Calculated properties

When the (10-10) surface of w-BN in P63mc (11.1 Å film) is calculated with LDA (remark: doubtful: it includes the strain energy of another functional's geometry), the surface energy γ is 2.49 J m-2.
When indium gallium antimonide (InGaSb2) in C222 is calculated with PBEsol, the formation energy from the elements is 0.02 eV/atom.
When hafnium tantalum tungsten nitride (Hf3Ta2WN6) in P-6 is calculated with PBE, the formation energy from the elements is -1.20 eV/atom.
We ran PBE+D3(BJ) on a two-dimensional (2D) nanosheet of zinc thioaluminate (ZnAl2S4) in R3m (N = 2 layers) and found that its energy of cleavage is 0.87 J m-2.
We ran PBE+D3(BJ) on a two-dimensional (2D) nanosheet of zinc cadmium selenide (ZnCd3Se4) in I-42m (N = 2 layers) and found that its average nearest-neighbor distance is 2.623 Å, its thickness d from the bottommost to the topmost atom is 7.903 Å and its average layer-to-layer distance is 4.868 Å.
When a neutral Te vacancy defect in zinc telluride (ZnTe) in P6222 (24-atom supercell) is calculated with PBEsol, the computed maximum gap around the Fermi energy is 0.443 eV and the computed E_LUMO − E_HOMO is 0.443 eV. As measured, undoped ZnTe (F-43m) has a band gap of 2.26 eV.
When a (1 1 1)-oriented surface of L12 Pt3Cd (thickness t = 11.5 Å) is calculated with PBEsol, the workfunction is 5.13 eV.
We ran PBE+D3 on a (0 0 1)-oriented surface of Cu-Al compound CuAl4 in C2/m (thickness t = 17.8 Å) and found that its DOS near EF (about ±0.2 eV) is 0.346 states/eV per atom.
We ran PBEsol on Cd2HgZn2SeS4 in Cm and found that its atomic volume is 23.6 Å^3/atom.
We ran PBEsol on IrO2 in P42/mnm and found that its DOS near EF (about ±0.4 eV) is 0.492 states/eV per atom.
We ran PBEsol on a Si atom occupying a B lattice site in K3B2Ta3O12 in P-62m (1 out of 4) and found that its lattice parameter along the a axis is 8.903 Å, its unit-cell edge length c is 3.901 Å, its average nearest-neighbor distance at the 3-coordinate dopant site is 1.564 Å and its change in average atomic volume is 2.112 %.
We ran r2SCAN+D3(BJ)-ATM on a two-dimensional (2D) nanosheet of lithium aluminum gallium sulfide (Li3AlGa2S6) in C2 (N = 3 layers) and found that its ionization potential (IP) is 7.08 eV.
When a Cl atom occupying an O lattice site (site 1 of 4) in magnesium cadmium oxide (Mg6CdO7) in R-3m (x_Cl = 4.76%) is calculated with LDA (remark: doubtful), the M_tot per cell is 0.000 Bohr magnetons and the maximum atom-resolved spin moment is 0.000 Bohr magnetons.
When a (11-20) thin film of Co-Pt compound CoPt (film thickness ~8 Å, {110}-oriented with respect to the parent cubic axes, Ir in place of the outermost Co) is calculated with r2SCAN, the workfunction is 5.13 eV.
When the Pt-Zn-Sn compound Pt3Zn3Sn2 in Pmm2 is calculated with r2SCAN, the DOS near EF (about ±0.4 eV) is 0.294 states/eV per atom.
We ran PBE+D3(BJ) on a Br atom occupying a Se lattice site in 2H-tungsten diselenide (doped with 6.25% bromine and biaxially strained by +1% in the (0001) plane) (remark: doubtful) and found that its M_tot per cell is 0.102 Bohr magnetons and its maximum atom-resolved spin moment is 0.024 Bohr magnetons.
We ran LDA on a neutral S-on-Se antisite (next to 3 In) in InGa3Se2S2 in P3m1 (32-atom cell, from the pure elements) (remark: doubtful: it includes the strain energy of another functional's geometry) and found that its E_form is -0.37 eV.
We ran EAM (force field) on the (11-20) surface of NiFe in P-6m2 (8.8 Å film) and found that its surface energy γ is 1.83 J m-2.
When a (111) thin film of Mn-Ni compound MnNi3 (roughly 8 Å in thickness, outermost Ni sites occupied by Pt) is calculated with PBE, the workfunction is 5.32 eV.
We ran PBEsol on MgZnGeS4 in Imma and found that its formation energy from the elements is -0.65 eV/atom.
When a (11-20) film of AgCd (about 8 Å thick, with Cu for the outermost Ag) is calculated with PBEsol, the workfunction is 4.15 eV.
When a (0 0 1)-oriented surface of body-centered cubic potassium (thickness t = 13.0 Å) is calculated with LDA, the workfunction is 1.14 eV. Experiment gives K (bcc, Im-3m) a work function of 2.22 eV (photoelectric).
When Ba2SiGeO6 in P21 is calculated with PBEsol, the atomic volume is 16.3 Å^3/atom.
We ran r2SCAN+D4 on a (0 1 0)-oriented surface of α-cadmium diphosphide (thickness t = 11.0 Å) and found that its ionization potential (IP) is 4.93 eV.